Task: estimate the r²SCAN result for hexagonal Co1 Sb6 Te2 (space group P-62m) (on the lattice of CoAs6Te2).
Answer: calculated band gap 0.0 eV

Q: What does GGA-PBEsol give for monoclinic ordered PtGe0.375Si0.625 (space group Pm) (+2% uniaxial strain along [100])?
A: The calculated band gap is 0.0 eV.

Q: What does GGA-PBE give for orthorhombic ordered Ta0.75Nb0.25C (space group Pmm2) (+1% uniaxial strain along [001])?
A: The lattice constant a is 3.045 Å, the lattice constant b is 5.748 Å, the lattice constant c is 5.346 Å, the density is 12.13 g/cm³, the mean distance to the nearest neighbour is 2.276 Å and the shortest distance from Nb to its first shell of neighbours is 2.282 Å.

Task: estimate the r2SCAN+D3(BJ)-ATM result for tetragonal As1 H1 Li4 (space group I41/a) (-2.25% uniaxial strain along [001], other dimensions held).
Answer: lowest optical phonon at the zone centre (negative if imaginary) 83.25 cm⁻¹, mean electronic relative permittivity 6.200 and long-wavelength refractive index (mean over directions) 2.490

Q: What does WC give for trigonal As1 Cu1 S2 (space group P3m1) (remark: without LO-TO splitting)?
A: The top optical phonon is 358 cm-1.

Q: What does MACE-MPA-0 (machine-learned potential) give for cubic Co1 Ir3 Sb4 Zr4 (space group P-43m)?
A: The bulk modulus is 162 GPa.

Task: estimate the GGA-PBE result for rhombohedral C1 N1 Zr3 (space group R3c) (+1% biaxial strain in the (0001) plane).
Answer: density of states within about 0.2 eV of the Fermi level 0.748 states/eV per atom

Task: estimate the r²SCAN result for monoclinic Cd3 S1 Te2 (space group Cm) (at 2 GPa).
Answer: volume 30 Å³/atom

Q: What does GGA-PBE give for HfWO5 (space group Pmn21)?
A: The density is 7.196 g/cm³, the mean distance to the nearest neighbour is 1.899 Å, the lattice constant a is 3.851 Å, the lattice constant b is 3.958 Å, the lattice constant c is 13.39 Å and the mean distance from the Hf site to its first shell of neighbours is 1.990 Å.

Q: What does GGA-PBEsol give for orthorhombic Nb1 O8 Ta2 W1 (space group Imm2)?
A: The volume is 12 Å³/atom.

Task: estimate the MACE-MPA-0 (machine-learned potential) result for orthorhombic Ag5 Cu1 Sn2 (space group Pmm2) (-1.5% biaxial strain in the (001) plane).
Answer: volume 18 Å³/atom

Task: estimate the GGA-PBE result for trigonal ordered Cd0.5Hg0.5Se (space group P3m1) (+2.4% uniaxial strain along [1-100], other dimensions held).
Answer: mean distance to the nearest neighbour 2.717 Å, shortest distance from Hg to its first shell of neighbours 2.728 Å and longest distance from Hg to its first shell of neighbours 2.736 Å

Task: estimate the LDA result for triclinic ordered In0.5Ga0.5P0.5Sb0.25As0.25 (space group P1) (remark: doubtful: it includes the strain energy of another functional's geometry).
Answer: energy of formation -0.2 eV/atom

Q: What does revPBE give for tetrataenite (NiFe)?
A: The lowest optical phonon at the zone centre (negative if imaginary) is 198.7 cm⁻¹.

Task: estimate the MACE-MPA-0 (machine-learned potential) result for AgAlGe (space group F-43m).
Answer: energy of formation 0.1 eV/atom

Task: estimate the LAK result for tetragonal Au2 Be1 (space group I4/mmm) (remark: doubtful: it relaxed to a cell whose proportions differ from the given one's by over 8%).
Answer: density of states within about 0.2 eV of the Fermi level 0.223 states/eV per atom and mean Fermi velocity 11.09 10⁵ m/s

Task: estimate the GGA-PBEsol result for TiSi2O6 (space group C222) (at 2 GPa).
Answer: longest distance from Si to its first shell of neighbours 1.622 Å and change in volume -1.787 %

Experiment gives ZrO2 (monoclinic, P21/c) a highest zone-centre phonon of 753 cm⁻¹ (powder, Raman spectroscopy).
Q: What does rigid-ion Morse (force field) give for anatase-type ZrO2 (space group I41/amd) (remark: without LO-TO splitting)?
A: The top optical phonon is 885 cm-1.

Experimentally, unstrained FeF2 (rutile, P42/mnm) has an ordered moment of 3.93 μB (single crystal, for Fe, high-energy nonresonant magnetic x-ray diffraction).
Task: estimate the WC result for rutile iron difluoride (-1% biaxial strain in the (001) plane).
Answer: largest spin moment on one atom 3.762 μB

Q: What does PET-OMAD-S (machine-learned potential) give for tetragonal As1 Ga3 P2 (space group P-4m2) (+1.5% uniaxial strain along [100])?
A: The volume is 21 Å³/atom.

Q: What does GGA-PBEsol give for orthorhombic Fe1 Pt1 Sr1 (space group Imma) (+1.2% uniaxial strain along [100])?
A: The volume is 19 Å³/atom.

Q: What does optB88-vdW give for nickel (no spin) (remark: doubtful)?
A: The density of states within about 0.4 eV of the Fermi level is 2.095 states/eV per atom.

Q: What does r²SCAN give for tetragonal Hf2 O6 Pb1 Sr1 (space group P4mm)?
A: The lowest optical phonon at the zone centre (negative if imaginary) is -78.08 cm⁻¹.

Q: What does LDA give for rhombohedral ordered Si0.5Ge0.2Sn0.3 (space group R3m) (remark: doubtful)?
A: The density of states within about 0.2 eV of the Fermi level is 0.110 states/eV per atom.